DFT results

tetragonal TaMo [#129]
functional: DFT (LDA)
V/N: 16.0 Å^3/atom

trigonal AlBN2 [#156], +1.2% biaxial strain in the (10-10) plane
functional: DFT-PBEsol
V/N: 8.4 Å^3/atom

NaCl-type RbBr
functional: PET-OMAD-S (machine-learned potential)
V/N: 40.1 Å^3/atom
measured: volume 40.65 Å³/atom (diffraction)

fluorite-type PtAl2 [#225]
functional: DFT-r2SCAN
V/N: 17.2 Å^3/atom
measured: volume 17.20 Å³/atom (diffraction)

orthorhombic SrPd [#63]
functional: DFT-PBEsol
V/N: 26.2 Å^3/atom

cassiterite (SnO2)
functional: PET-MAD-S 1.6 (machine-learned potential)
V/N: 12.1 Å^3/atom
measured: volume 11.91 Å³/atom (diffraction)

AlB2-type TaB2 [P6/mmm]
functional: DFT-PBEsol
V/N: 9.0 Å^3/atom
measured: volume 8.81 Å³/atom (diffraction)

cubic TiWMoAl [#216]
functional: AM05
V/N: 15.2 Å^3/atom